Calculated properties

- YCdGa intermetallic (space group P6$_3$mc), P = 4 GPa: DFT-HSE06 calculated energy band gap 0.00 eV
- V2MoO8 (space group Cmm2), +2% uniaxial strain along [100]: DFT-HSE06 calculated energy band gap 2.15 eV
- ZnPbP2 (space group I-42d), +2% biaxial strain in the (001) plane: r2SCAN+rVV10 calculated energy band gap 0.00 eV
- manganese zinc silicide MnZnSi (space group I4/mmm): optB86b-vdW calculated energy band gap 0.00 eV
- B3AlAsSb3 (space group R3m): HSEsol calculated energy band gap 0.00 eV
- lanthanum niobium oxide La$_3$NbO$_7$ (space group Cmcm): DFT-r2SCAN calculated energy band gap 3.35 eV; vs expt.: La3NbO7 (phase not stated): band gap = 3.9 eV (powder)
- orthorhombic palladium monosilicide, biaxial ε$_∥$ = -1.2%, (100) plane: r2SCAN-L calculated energy band gap 0.00 eV; vs expt.: unstrained PdSi (B31, Pnma): band gap = 0 eV (a metal, no gap)
- IrRhPt$_{10}$ intermetallic (space group I4/mmm), P = 3 GPa: HSEsol calculated energy band gap 0.00 eV
- strontium silver phosphide Sr$_2$AgP (space group R$\bar{3}$m): TM calculated energy band gap 0.50 eV
- ordered Hg$_{0.75}$Zn$_{0.25}$Te (space group Amm2): AM05 calculated energy band gap 0.00 eV
- HfTi$_2$SiO$_8$ (space group Cmm2), P = 4.5 GPa: DFT-HSE06 calculated energy band gap 3.43 eV
- ordered SnS$_{1.5}$Te$_{0.5}$ (space group P$\bar{3}$m1), biaxial ε$_∥$ = +1%, (0001) plane: DD-r2SCANH calculated energy band gap 1.32 eV
- strontium zinc silver phosphide Sr$_2$ZnAgP$_2$ (space group P$\bar{6}$m2): DFT-HSE06 calculated energy band gap 0.00 eV
- ZrTiSb$_2$O (space group C2/m): DFT-HSE06 calculated energy band gap 0.00 eV
- cesium erbium telluride CsErTe$_2$ (space group R$\bar{3}$m): HISS (remark: not the ground state; doubtful) calculated energy band gap 2.25 eV
- calcium disulfide (space group Cmcm): DFT-PBEsol calculated energy band gap 0.19 eV
- rubidium gold chloride Rb$_2$AuCl (space group Cmcm), uniaxial [010] strain of +2.4%: DFT-HSE06 calculated energy band gap 0.71 eV
- ruthenium zinc tin germanide Ru$_4$Zn$_2$SnGe (space group P4/mmm): LDA (VWN) calculated energy band gap 0.00 eV
- Re3SnS6Se2 (space group P3m1): SOGGA calculated energy band gap 0.00 eV
- Y$_3$Zn$_2$Ga intermetallic (space group P4/mmm): DFT-PBEsol calculated energy band gap 0.00 eV
- molybdenum mononitride (space group Pnma): rev-vdW-DF2 calculated energy band gap 0.00 eV; vs expt.: MoN (phase not stated): band gap = 0 eV (a metal, no gap)
- rubidium selenide RbSe (space group P$\bar{6}$m2): PBEsol+D3(BJ) calculated energy band gap 0.42 eV
- rock-salt CaO (space group Fm-3m), at 8 GPa: CAM-B3LYP calculated energy band gap 8.53 eV; vs expt.: CaO (NaCl type, Fm-3m) at ambient pressure: band gap = 7.0 eV (approximate value)
- Ta$_{10}$NiPt intermetallic (space group C2/m): DFT-HSE06 calculated energy band gap 0.00 eV
- MgCdSi$_2$Sb$_2$As$_2$ (space group C2): Hartree-Fock calculated energy band gap 6.28 eV
- Ag$_2$CdGeSeTe$_3$ (space group Cm): LAK calculated energy band gap 0.29 eV
- BaSrMo2O8 (space group I-4m2): DFT-HSE06 calculated energy band gap 5.41 eV; vs expt.: BaSrMo2O8 (alloy, I41/a): band gap = 4.71 eV (nanostructure, UV-visible absorption)
- LuAP (space group R32), same cell size and shape as GaAlO$_3$: DFT-HSE06 calculated energy band gap 6.99 eV
- InSbGeTe$_4$ (space group R3m): HSEsol+SOC calculated energy band gap 0.27 eV
- calcium hexafluorozirconate (space group R$\bar{3}$): DFT-HSE06 calculated energy band gap 9.26 eV
- MgAg2SiSe2S2 (space group Pc): HSEsol calculated energy band gap 2.30 eV
- GeSi$_2$ (space group I4$_1$/amd), P = 1 GPa: DFT-HSE06 calculated energy band gap 1.07 eV